Formula; Symmetry; Case; Theory; Remark; Result; observed
amorphous TiO2; -; Pd on Ti's site, mean over sites, Fermi level at the valence band's top, against fcc Pd and ω-Ti; r²SCAN; "the same calculation in HSE06 failed its lab check; a learned potential made the glass"; "defect formation enthalpy in charge state -1 10.85 eV; defect formation enthalpy in charge state -2 12.38 eV; defect formation enthalpy in charge state -3 15.01 eV; defect formation enthalpy in charge state -4 17.89 eV"; -
PbSb2O6-type CaSb2O6; P-31m; interstitial O, in the growth that favours it most; r2SCAN with HSE06 band edges; -; "formation energy in the +2 charge state with the Fermi level at the valence band maximum 0.68 eV; formation energy in the +1 charge state with the Fermi level at the valence band maximum 1.28 eV"; -
Ca6Mg2In; P-3m1; -; r²SCAN; -; universal anisotropy index A^U 6.2; -
NbV2Ru3; P4/mmm; -; r²SCAN; -; energy above the ground-state hull 12 meV/atom; -
Li2W2O7; P-1; Nb_W center, Wyckoff 2i, x = 0.19, y = 0.95, z = 0.84, growth conditions giving the defect its lowest formation energy; r2SCAN with HSE06 band edges; -; "formation energy in the +2 charge state with the Fermi level at the valence band maximum -0.12 eV; formation energy in the 0 charge state with the Fermi level at the valence band maximum 1.84 eV; formation energy in the -1 charge state with the Fermi level at the valence band maximum 3.48 eV"; -
Ba3SrRh2O9; P-3m1; -; HSE; -; theoretical electronic band gap 0.44 eV; -
Ti4AuZnN2; P-6m2; recoil-free γ-ray resonance absorption by gold-197; r²SCAN; -; "electric quadrupole splitting at the gold nucleus -4.10 mm/s; EFG V_zz (Au) -38.6 ×10²¹ V/m²; EFG asymmetry parameter η at the Au site 0.00"; -
Sr3Ir2O9; R-3c; 193Ir Mössbauer spectrum; r²SCAN; -; "electric quadrupole splitting at the iridium nucleus 0.13 mm/s; EFG V_zz (Ir) 0.83 ×10²¹ V/m²; EFG asymmetry parameter η at the Ir site 0.00"; -
Ni3Pt2; R-3m; -; r²SCAN; -; average interband ε₂ between 800 and 2500 nm 53; -
Rh14IrPt; Amm2; recoil-free γ-ray resonance absorption by iridium-193; r²SCAN; -; "electric quadrupole splitting at the iridium nucleus -0.16 mm/s; EFG V_zz (Ir) -0.92 ×10²¹ V/m²; EFG asymmetry parameter η at the Ir site 0.82"; -
BaSr2IrO6; P21/c; 193Ir Mössbauer spectrum; r²SCAN; -; "electric quadrupole splitting at the iridium nucleus 0.73 mm/s; EFG V_zz (Ir) 4.23 ×10²¹ V/m²; EFG asymmetry parameter η at the Ir site 0.87"; -
Cs2NiI4; P4/mmm; -; HSE; -; highest Ni on-site moment magnitude within atom-centered spheres 1.60 Bohr magnetons; -
inverse spinel Zn2SnO4; Imma; interstitial Zn, in the growth that favours it most; r2SCAN with HSE06 band edges; further charges may be stable; ΔH_f (E_F = E_VBM + E_g/2) -0.23 eV; -
Cu2InGaTe4; I-42m; -; GW (G0W0@HSE06); -; theoretical electronic band gap 1.09 eV; Cu2InGaTe4 (alloy, I-42d): band gap 1.27 eV (film, optical absorption)
ordered Ta0.5Nb0.5Ni7; P4/mmm; -; r²SCAN; -; "average Bader volume per Ta atom 12.2 Å³; average Bader volume per Nb atom 11.9 Å³; average Bader volume per Ni atom 11.2 Å³"; -
RbCr5Se8; C2/m; -; r²SCAN; -; "magnon stiffness 64 meV Å²; A_exch 1.2 pJ/m"; -
sodalite-type Mg4P6N12S; -; 300 K; r²SCAN; -; "phonon thermal conductivity (κ_ph) 42 W m-1 K-1; phonon thermal conductivity for a grain size of 100 nm 13 W m-1 K-1; phonon thermal diffusivity 22 mm²/s"; -
BaPtBi; Imma; -; r2SCAN+rVV10; -; visible light transmittance of a 10 nm film 36 %; -
InAlS3; Cmc21; -; r2SCAN and r2SCAN+rVV10; signs depend on the cell's orientation; electro-optical coefficient r33 -0.59 pm/V; -
alpha-Sr3(PO4)2; -; 300 K; r²SCAN; -; "percentage share of four-phonon interactions in the scattering of heat-conducting phonons 22; percentage of lattice thermal conductivity from wave-like tunnelling 16"; -
Ca3Pt2Zn9; Immm; -; r²SCAN; -; "EFG V_zz (Pt) 18.9 ×10²¹ V/m²; EFG asymmetry parameter η at the Pt site 0.62"; -
W3Se2S4; P3m1; n-type carriers; HSE06 with spin–orbit coupling; -; (S²σ/τ)_max at T = 600 K subject to abs(S) ≥ 100 μV/K 25 ×10¹⁰ W/(m K² s); -
Mg3PdPt2Ga3; P-62m; -; r²SCAN; -; "EFG V_zz (Pt) 9.13 ×10²¹ V/m²; EFG asymmetry parameter η at the Pt site 0.00"; -
Sm3Os; Pnma; -; r²SCAN; -; ΔE_f -0.18 eV atom⁻¹; -